Calculated properties

PET-OMat-S (machine-learned potential) gives Co2 Mo3 Ni1 Si3 (P3m1) (under uniaxial strain of +1% in the [1-100] direction) an average volume per atom of 14.4 Å³/atom.

rev-vdW-DF2 predicts that AuCl₃ (gold(III) chloride) (P2₁/c) (under uniaxial strain of -1% in the [100] direction) has an average volume per atom of 26.2 Å³/atom. Experimentally, unstrained AuCl3 (P21/c) has a volume of 26.81 Å³/atom (diffraction).

PET-OMat-S (machine-learned potential) predicts that Nb7Ge (I4/mmm) has an average volume per atom of 18.0 Å³/atom.

PBEsol predicts that Sr2MnNbO6 (Fm-3m) (started as Fm-3m) (remark: doubtful) has an average volume per atom of 11.7 Å³/atom.

r2SCAN predicts that B1 Cr1 O4 (I-4) has an average volume per atom of 12.3 Å³/atom.

rMS-RPBEl gives CaPdAgSi2 (I-4m2) an average volume per atom of 18.3 Å³/atom.

vdW-DF-cx predicts that Cl1 H1 Li2 (R-3m) has an average volume per atom of 13.3 Å³/atom.

HSE06+D3(BJ) gives Cl10 H6 Pb4 Si4 (P-1) (under uniaxial strain of -1.2% in the [100] direction) an average volume per atom of 24.6 Å³/atom.

MACE-MPA-0 (machine-learned potential) predicts that Ag1 Gd1 Se2 (I4₁md) (at p = 3 GPa) has an average volume per atom of 23.8 Å³/atom.

HSE06 predicts that Cu3MnSe2S2 (Cmm2) has an average volume per atom of 21.9 Å³/atom.

r2SCAN gives Al3 Co1 Ir1 Ni1 Zr3 (P-6) an average volume per atom of 16.2 Å³/atom.

HSE12 predicts that Sn2 Sr1 Te3 (P-3m1) has an average volume per atom of 34.2 Å³/atom.